Calculated properties

Co2NiPt3 (P-3m1) by r²SCAN → atomic volume 13.4 A^3/atom
Ti7TaAu8 (P4mm, no. 99) by r²SCAN → mass per unit volume 12.85 g/cc, energy relative to competing phases 16 meV atom⁻¹, cohesion energy 4.69 eV atom⁻¹, total density of states (TDOS) at EF 0.48 per eV per atom
Ni4GeO6 (C2/m, no. 12) by r2SCAN+U → calculated minimum direct band gap 3.16 eV
Cd2SiTe4 (I-4, no. 82) by G0W0 with spin-orbit coupling → calculated band gap 1.85 eV
epsilon-Cu3Sn (Pmmn, no. 59) by r2SCAN+rVV10 → net spin moment 0.00 μ_B/atom
Ti10Si3B17 (Cmcm, no. 63) by r²SCAN → mass per unit volume 4.44 g/cc, energy relative to competing phases 38 meV atom⁻¹, cohesion energy 6.53 eV atom⁻¹, total density of states (TDOS) at EF 0.16 per eV per atom
PtSnTe (Pbca, no. 61) by r²SCAN → net spin moment 0.00 μ_B/atom
AgSi2P3 (Cc, no. 9), H_i by r2SCAN, against HSE06's band edges → donor ionization energy 0.06 eV, acceptor level above the VBM 0.82 eV, deepest defect energy level (above the VBM or below the CBM, whichever is closer) 0.06 eV, ΔE_form(H_i, q = +1) at the VBM 0.82 eV
Ru2SnTe (Pmn21), (101) surface by the study of a molecule's splitting in DFT (r2SCAN, on a path from the gas that only a learned potential relaxed) (remark: on the Te side of (101)) → energy barrier for dissociating gaseous H2 on the surface (r²SCAN) 0 eV
GeSeS (I41/acd) by r2SCAN+rVV10 → atomic volume 25.8 A^3/atom
1T-zirconium(IV) selenide (P-3m1, no. 164) by optB86b-vdW → mass per unit volume 5.49 g/cc, energy relative to competing phases -89 meV atom⁻¹ [experimental value: density = 5.48 g/cm³ (hexagonal)]
Mg5TeSe4 (R3m) by HSE06+D3 → atomic volume 20.4 A^3/atom
Y2ScAlO6 (Cmc21, no. 36) by r2SCAN+rVV10 → K0 156 GPa
BaLaBeO3F (C2/m, no. 12) by r2SCAN+rVV10 → mass per unit volume 5.97 g/cc, cohesion energy 6.15 eV atom⁻¹
CaBiN (Pccm, no. 49) by r2SCAN+rVV10 → formation energy per atom -0.70 eV atom⁻¹
brannerite-type magnesium metavanadate (C2/m, no. 12) by r2SCAN+U+rVV10 → mass per unit volume 3.77 g/cc, energy relative to competing phases -9 meV atom⁻¹
mercury titanate (R-3, no. 148), v_O by the study of a defect in HSE06 (on r2SCAN's structures) → EC − ED (HSE06) 1.01 eV, ΔE between deepest V_anion level and nearest band edge (HSE06) 1.01 eV
Ti27S52 (C2), (001) surface by r2SCAN+rVV10 → surface energy σ 0.15 J/m^2
chalcopyrite magnesium silicon arsenide (110) surface, slab: large by the study of adsorption in HSE06+D4 (starting from r2SCAN's structures) → H adsorption energy (HSE06+D4) 0.03 eV
ordered Hf1.5Zr0.5Si (Fmm2, no. 42) by r²SCAN → average formation energy E_f for a vacancy set 3.53 eV
Pr2CuGe6H4 (C2/m, no. 12) by r²SCAN (remark: 4f levels left out) → calculated band gap 0.00 eV
PdBi2 (Pa-3, no. 205), spin-paired calculation by r²SCAN → atomic volume 25.9 A^3/atom [experimental value: PdBi2 (I4/mmm): volume = 24.46 Å³/atom (diffraction)]
PdSnTe (210) surface (P213, no. 198) by r²SCAN → surface energy σ 0.58 J/m^2
Sc3Hf11C13 (R3m, no. 160) by r²SCAN (remark: the magnetic order is undecided) → site magnetic moment (max.) 0.09 μB, magnetization 0.02 T, abs(P(EF)) 18 %